Rb2CaHf3O8 in R3m; r²SCAN; splitting of the top two valence bands: 0.00 eV
CaAl2Ge2 in P63/mmc; r²SCAN; number of 3p electrons per aluminum atom in filled states: 1.9; occupied Al 3p band center relative to the Fermi level: -4.78 eV; number of 4s electrons per germanium atom in filled states: 1.4; occupied Ge 4s band center relative to the Fermi level: -8.84 eV; number of 4p electrons per germanium atom in filled states: 3.5; occupied Ge 4p band center relative to the Fermi level: -2.97 eV
Zr4SnSe8 in R-3m; r2SCAN+rVV10; R at λ = 450 nm: 33 %; R at λ = 550 nm: 42 %; R at λ = 633 nm: 36 %; R at λ = 650 nm: 36 %
CdSiN2 in Pna21; r²SCAN; principal component of the electric field gradient at the cadmium site: 5.20 ×10²¹ V/m²; EFG asymmetry parameter η at the Cd site: 0.97; principal component of the electric field gradient at the silicon site: 0.50 ×10²¹ V/m²; EFG asymmetry parameter η at the Si site: 0.36
SrMg8Ir4 in I4/mmm; r²SCAN; calculated SOC-corrected band gap: 0.00 eV
RuRh2Pd2 in P-3m1; r²SCAN; σ_abs/V for a small spherical nanoparticle in water at λ = 400–700 nm: 7.5 μm²/μm³; σ_abs/V for a small spherical nanoparticle in water at λ = 700–1350 nm: 1.5 μm²/μm³
Sc2Pd2Al3 in C2/m; r²SCAN; mean atomic volume: 17.4 Å3/atom
Mg5Rh4Ir in P4/mmm; r²SCAN; number of 4d electrons per rhodium atom in filled states: 8.8; occupied Rh 4d band center relative to the Fermi level: -1.72 eV; number of 5d electrons per iridium atom in filled states: 8.6; occupied Ir 5d band center relative to the Fermi level: -1.93 eV
potassium silicide (KSi) in I41/acd; r²SCAN; m*_DOS (electrons): 0.98 m_0; effective DOS Nc (T = 300 K): 2.4e+19 cm⁻³; spacing of the two lowest CBs: 0.00 eV; hole effective mass mh*: 1.4 m_0; density of states effective mass of holes: 1.1 m_0; hole effective density of states (Nv) at room temperature: 3e+19 cm⁻³
SrMnAsF in P4/nmm; r²SCAN; number of 2p electrons per fluorine atom in filled states: 5.8; centroid of the occupied F 2p PDOS (E_VBM = 0): -6.16 eV
Ca7Ag3N2 in Cmmm; r²SCAN; σ_abs/V for a small spherical nanoparticle in water at λ = 400–700 nm: 23 μm²/μm³; σ_abs/V for a small spherical nanoparticle in water at λ = 700–1350 nm: 21 μm²/μm³
Sc2MnFe5B2 in P4/mbm; r²SCAN; ΔEf: -0.16 eV atom⁻¹
Zr6AgBi2 in P-62m; r²SCAN; number of 6p electrons per bismuth atom in filled states: 3.6; occupied Bi 6p band center relative to the Fermi level: -3.50 eV
C14H8Cl4K2O5 in C2/c; r2SCAN+rVV10; second-order elastic constant C44: 7.7 GPa; second-order elastic constant C55: 10.3 GPa; second-order elastic constant C66: 4.7 GPa; second-order elastic constant C15: 0.7 GPa; second-order elastic constant C25: 0.5 GPa; second-order elastic constant C35: 0.4 GPa
SrPdIn2Sn in I4mm; r²SCAN; ⟨V_Bader⟩(Sr): 20.6 Å³; ⟨V_Bader⟩(Pd): 25.8 Å³; ⟨V_Bader⟩(In): 24.6 Å³; ⟨V_Bader⟩(Sn): 33.0 Å³
RuGa3 in P42/mnm; HSE; calculated direct gap Eg^dir: 1.23 eV; calculated SOC-corrected band gap: 0.80 eV
Rh6AuIn5 in Cmmm; r²SCAN; D(EF) with spin-orbit interaction: 0.20 per eV per atom
CaIrPtGa2 in P4/nmm; r²SCAN; ⟨V_Bader⟩(Ca): 13.3 Å³; ⟨V_Bader⟩(Ir): 26.8 Å³; ⟨V_Bader⟩(Pt): 22.9 Å³; ⟨V_Bader⟩(Ga): 14.2 Å³
AuSn2As in R-3m; r²SCAN; width of the photon-energy range with hyperbolic dispersion: 0.00 eV; ⟨ε2^inter⟩ (800–2500 nm): 70
Mn2Cu4InSn in R-3m; r²SCAN; number of 5p electrons per indium atom in filled states: 3.1; occupied In 5p band center relative to the Fermi level: -3.61 eV; number of 5s electrons per tin atom in filled states: 1.5; occupied Sn 5s band center relative to the Fermi level: -8.55 eV; number of 5p electrons per tin atom in filled states: 3.6; occupied Sn 5p band center relative to the Fermi level: -4.10 eV
Ti2FeCoIr2Ga2 in P-4m2; r²SCAN; ⟨V_Bader⟩(Ti): 8.8 Å³; ⟨V_Bader⟩(Fe): 12.6 Å³; ⟨V_Bader⟩(Co): 12.4 Å³; ⟨V_Bader⟩(Ir): 20.7 Å³; ⟨V_Bader⟩(Ga): 11.5 Å³
Y3Ag4In2 in C2/m; r²SCAN; R at λ = 450 nm: 38 %; R at λ = 550 nm: 52 %; R at λ = 633 nm: 59 %; R at λ = 650 nm: 60 %
CdI2-type cobalt bromide; HSE; calculated band gap: 3.54 eV [observed: CoBr2 (P-3m1): band gap = 3.0 eV (film, 1 layer, scanning tunnelling spectroscopy)]
V6RhSi in Pm-3; r²SCAN; absorptive part of the interband relative permittivity at 0.5 eV: 90; absorptive part of the interband relative permittivity at 0.75 eV: 55; absorptive part of the interband relative permittivity at 1 eV: 58; absorptive part of the interband relative permittivity at 1.25 eV: 65; absorptive part of the interband relative permittivity at 1.5 eV: 62; absorptive part of the interband relative permittivity at 2 eV: 33